First-principles data

| Compound | Space group | System | experimental value | Method | Remark | Result |
|---|---|---|---|---|---|---|
| monoclinic vanadium platinum sulfide VPt₂S₆ | C2/m | in the unit cell of VPt₂Se₆ | - | r²SCAN+rVV10 | - | near-Fermi-level density of states (DOS, window half-width ≈ 0.2 eV) 0.449 states/eV per atom; spin polarization near the Fermi level 52.23 %; largest local spin magnetic moment μ_spin 1.558 μ_B |
| trigonal Re₂Cr intermetallic | P-3m1 | ε_biax = +1.2% in the (10-10) plane | - | DFT-PBE | - | near-Fermi-level density of states (DOS, window half-width ≈ 0.2 eV) 1.135 states/eV per atom; energy relative to the unstrained structure 5.824 meV/atom; average of the two in-plane principal stresses (tension taken as positive) 5.744 GPa |
| trigonal CdPbAsCl | P3m1 | - | - | vdW-DF-cx | - | near-Fermi-level density of states (DOS, window half-width ≈ 0.2 eV) 0.227 states/eV per atom |
| tetragonal manganese gallium germanide Mn₆GaGe | P4/mmm | - | - | DFT-PBEsol | - | near-Fermi-level density of states (DOS, window half-width ≈ 0.2 eV) 1.224 states/eV per atom; spin polarization near the Fermi level 32.97 %; largest local spin magnetic moment μ_spin 1.929 μ_B |
| LiCdIn2 | F-43m | on the lattice of LiMgIn2 | - | revPBE | doubtful | near-Fermi-level density of states (DOS, window half-width ≈ 0.2 eV) 0.493 states/eV per atom; Fermi velocity averaged over the Fermi surface 9.839 10⁵ m/s |
| orthorhombic titanium vanadium germanide TiVGe₄ | F222 | [010] axis strained by +3%, remaining dimensions unchanged | - | DFT-PBEsol | - | near-Fermi-level density of states (DOS, window half-width ≈ 0.2 eV) 0.476 states/eV per atom; energy relative to the unstrained structure 9.661 meV/atom; stress along the uniaxial loading direction (positive for tension) 6.706 GPa |
| fluorite-type Al₂Cu | - | - | - | DFT-PBEsol | - | near-Fermi-level density of states (DOS, window half-width ≈ 0.2 eV) 0.279 states/eV per atom; Fermi velocity averaged over the Fermi surface 11.53 10⁵ m/s |
| orthorhombic InBNSb | Pmm2 | - | - | DFT-PBE | - | near-Fermi-level density of states (DOS, window half-width ≈ 0.2 eV) 0.250 states/eV per atom; Fermi velocity averaged over the Fermi surface 7.381 10⁵ m/s |
| trigonal Sn₃SiC₂ | P3m1 | under an applied pressure of 3 GPa | - | DFT-r2SCAN | - | near-Fermi-level density of states (DOS, window half-width ≈ 0.2 eV) 0.281 states/eV per atom |
| orthorhombic Sn₂GeSi₂ | Imm2 | uniaxial strain ε = +2.4% along [100] | - | BLYP | - | near-Fermi-level density of states (DOS, window half-width ≈ 0.2 eV) 0.059 states/eV per atom |
| tetragonal CrAu₄ intermetallic | I4/m | uniaxial strain ε = +1% along [100] | unstrained CrAu4 (Au4X structure, I4/m): ordered moment 3.2 μB (for Cr, literature magnetic measurement) | PW91 | - | near-Fermi-level density of states (DOS, window half-width ≈ 0.2 eV) 0.490 states/eV per atom; spin polarization near the Fermi level 27.57 %; largest local spin magnetic moment μ_spin 3.347 μ_B |
| Ti2AlSn | P63/mmc | - | - | WC | - | near-Fermi-level density of states (DOS, window half-width ≈ 0.2 eV) 0.879 states/eV per atom |
| monoclinic iridium platinum nickel silicide IrPt₂NiSi₄ | Pm | - | - | DFT-PBE | - | near-Fermi-level density of states (DOS, window half-width ≈ 0.2 eV) 0.263 states/eV per atom |
| rock-salt ZrC | Fm-3m | +3% uniaxial strain along [001] | - | DFT-PBEsol | - | near-Fermi-level density of states (DOS, window half-width ≈ 0.2 eV) 0.157 states/eV per atom; Fermi velocity averaged over the Fermi surface 5.474 10⁵ m/s |
| GaTe | P63/mmc | on the lattice of GaSe | - | r²SCAN+rVV10 | - | near-Fermi-level density of states (DOS, window half-width ≈ 0.2 eV) 0.026 states/eV per atom |
| monoclinic iridium platinum ruthenium silicide Ir₂PtRuSi₄ | Pm | - | - | DFT (LDA) | - | near-Fermi-level density of states (DOS, window half-width ≈ 0.2 eV) 0.258 states/eV per atom |
| orthorhombic hafnium zirconium titanium silicide HfZrTi₂Si₄ | Pmmm | under an applied pressure of 12 GPa | - | vdW-DF-C09 | - | near-Fermi-level density of states (DOS, window half-width ≈ 0.2 eV) 0.484 states/eV per atom |
| tetragonal europium strontium vanadium oxide EuSrVO₄ | I4mm | - | - | DFT-PBEsol | doubtful | near-Fermi-level density of states (DOS, window half-width ≈ 0.2 eV) 0.778 states/eV per atom; spin polarization near the Fermi level 91.33 % |
| BiTaSe4 | - | sheet, -0.5% uniaxial strain in its plane, at right angles to a shortest lattice vector | - | DFT-PBEsol | - | near-Fermi-level density of states (DOS, window half-width ≈ 0.2 eV) 0.311 states/eV per atom; energy relative to the unstrained structure 0.174 meV/atom; 2D uniaxial stress σ (positive in tension) -0.291 N/m |
| K4CuCrS4 | I222 | +1% biaxial strain in the (001) plane | - | DFT (LDA) | - | near-Fermi-level density of states (DOS, window half-width ≈ 0.2 eV) 0.503 states/eV per atom; spin polarization near the Fermi level 100 %; largest local spin magnetic moment μ_spin 2.966 μ_B; energy relative to the unstrained structure 0.966 meV/atom; average of the two in-plane principal stresses (tension taken as positive) 0.532 GPa |
| cubic cesium iridium chloride Cs₂IrCl₆ | Fm-3m | - | - | DFT-PBE | - | near-Fermi-level density of states (DOS, window half-width ≈ 0.2 eV) 0.780 states/eV per atom; spin polarization near the Fermi level -93.39 %; largest local spin magnetic moment μ_spin 0.611 μ_B |
| AuCuPb4Sn4 | C2 | - | - | DFT-PBEsol | - | near-Fermi-level density of states (DOS, window half-width ≈ 0.2 eV) 0.442 states/eV per atom |
| ZrW3Si4 | Pmm2 | - | - | DFT-PBE | - | near-Fermi-level density of states (DOS, window half-width ≈ 0.2 eV) 0.428 states/eV per atom |
| trigonal PbGe₂SnTe₅ | P3m1 | +3% (0001) biaxial strain, out-of-plane dimension fixed | - | DFT-PBE | - | near-Fermi-level density of states (DOS, window half-width ≈ 0.2 eV) 0.485 states/eV per atom |
| trigonal TaNbAsP | P3m1 | [11-20], [0001] shear strain component = +1.2% | - | DFT-PBE | - | near-Fermi-level density of states (DOS, window half-width ≈ 0.2 eV) 0.193 states/eV per atom; energy relative to the unstrained structure 1.367 meV/atom; shear stress component 2.166 GPa |
| orthorhombic zirconium niobium nitride ZrNb₂N₃ | Immm | in the unit cell of TaNb₂N₃ | - | WC | - | near-Fermi-level density of states (DOS, window half-width ≈ 0.2 eV) 0.382 states/eV per atom |
| CoCuSi2 | Pmc21 | +1% biaxial strain in the (001) plane | - | DFT-r2SCAN | - | near-Fermi-level density of states (DOS, window half-width ≈ 0.2 eV) 0.285 states/eV per atom |
| orthorhombic hafnium nickel germanide HfNiGe₂ | Pmc2₁ | ε_biax = +1% in the (001) plane | - | DFT-PBE | - | near-Fermi-level density of states (DOS, window half-width ≈ 0.2 eV) 0.559 states/eV per atom; energy relative to the unstrained structure 1.679 meV/atom; average of the two in-plane principal stresses (tension taken as positive) 1.546 GPa |
| trigonal manganese oxide Mn₆O | P-31m | [0001] axis strained by +1.5%, remaining dimensions unchanged | - | DFT-r2SCAN | - | near-Fermi-level density of states (DOS, window half-width ≈ 0.2 eV) 1.067 states/eV per atom; energy relative to the unstrained structure 3.387 meV/atom; stress along the uniaxial loading direction (positive for tension) 7.060 GPa |
| IrSi | Pm-3m | - | - | DFT (LDA) | - | near-Fermi-level density of states (DOS, window half-width ≈ 0.2 eV) 1.109 states/eV per atom; Fermi velocity averaged over the Fermi surface 3.394 10⁵ m/s |
| Sr2MnPtO6 | P4/mmm | - | - | LAK | - | near-Fermi-level density of states (DOS, window half-width ≈ 0.2 eV) 0.419 states/eV per atom; spin polarization near the Fermi level 28.28 % |
| Cr4MoN5 | R-3m | - | - | DFT-PBEsol | doubtful | near-Fermi-level density of states (DOS, window half-width ≈ 0.2 eV) 0.907 states/eV per atom |